In experiments on Sc3Mn3Al7Si5 (P63/mmc), the volume is 15.24 Å³/atom (299 K, diffraction).
Task: estimate the r2SCAN meta-GGA result for Sc3Mn3Al7Si5 [P63/mmc].
Answer: volume 14.7 Å³ per atom

Experimentally, TaSe2 (P63/mmc) has a volume of 21.58 Å³/atom (diffraction).
Task: estimate the r2SCAN+D4 result for tantalum diselenide (TaSe2) [C2/m].
Answer: volume 22.4 Å³ per atom

Q: What does r2SCAN meta-GGA give for Ge3 Ir2 Tb3 [Cmcm]?
A: The volume is 20.2 Å³ per atom.

Q: What does vdW-DF3-opt2 give for Bi1 Ga1 Se3 [Ama2]?
A: The volume is 29.0 Å³ per atom.

Q: What does r2SCAN meta-GGA give for Nb4CoAl7 [P-3m1]?
A: The volume is 15.3 Å³ per atom.

Task: estimate the r2SCAN+rVV10 result for Cs1 Cu1 Se4 Y2 [Cmcm].
Answer: volume 26.9 Å³ per atom

Q: What does r2SCAN meta-GGA give for Sr2Ru3O12 [I41/a]?
A: The volume is 15.7 Å³ per atom.

Q: What does r2SCAN meta-GGA give for Al1 Ga1 N2 [I-42d]?
A: The volume is 10.9 Å³ per atom.

Task: estimate the r2SCANh result for K12PdTi11S30 [P1].
Answer: volume 24.2 Å³ per atom

Task: estimate the r2SCAN meta-GGA result for Ca2Ni8CSb4 [I-42m] (no spin).
Answer: volume 16.3 Å³ per atom

Q: What does r2SCAN meta-GGA give for Ba3 Hf2 N28 Si16 Y2 [P3m1]?
A: The volume is 11.8 Å³ per atom.

Task: estimate the r2SCAN meta-GGA result for B4 Ir1 Ru3 [P-6m2].
Answer: volume 10.2 Å³ per atom

Q: What does rev-vdW-DF2 give for S4 Ta1 Ti1 [C2/c]?
A: The volume is 20.0 Å³ per atom.

Task: estimate the r2SCAN meta-GGA result for Ga1 Ge1 Ti4 [P-6].
Answer: volume 16.4 Å³ per atom

In the lab, Ga2S3 (Cc) shows a volume of 21.34 Å³/atom (294 K, diffraction).
Q: What does rev-vdW-DF2 give for Ga2S3 [R-3m]?
A: The volume is 19.1 Å³ per atom.

Task: estimate the r2SCAN+rVV10 result for Cl2 Se10 Zn11 [P-4m2].
Answer: volume 22.6 Å³ per atom

Task: estimate the r2SCAN meta-GGA result for F2 Ga4 Mg4 O18 Sn2 Zn5 [I-4].
Answer: volume 10.9 Å³ per atom

In experiments on Tc2 Y1 (P63/mmc), the volume is 18.43 Å³/atom (diffraction).
Q: What does r2SCAN meta-GGA give for Tc2 Y1 [Fd-3m]?
A: The volume is 18.4 Å³ per atom.

Task: estimate the r2SCAN meta-GGA result for Al2 Ca1 Ru1 [Cmcm].
Answer: volume 20.0 Å³ per atom

Task: estimate the r2SCAN meta-GGA result for Ag24 Ca7 F48 Li1 [Cm].
Answer: volume 15.7 Å³ per atom

Task: estimate the r2SCAN meta-GGA result for Al2 O8 V3 [P4_32_12].
Answer: volume 10.4 Å³ per atom

Task: estimate the r2SCAN meta-GGA result for BaSrGeSi3 [Pnma].
Answer: volume 27.8 Å³ per atom

Q: What does r2SCAN+rVV10 give for Ti2Nb4Cd4Al2C3 [R-3m]?
A: The volume is 15.7 Å³ per atom.

Task: estimate the r2SCAN meta-GGA result for Ag1 Hg1 Pd4 Y1 [Cmmm].
Answer: volume 17.4 Å³ per atom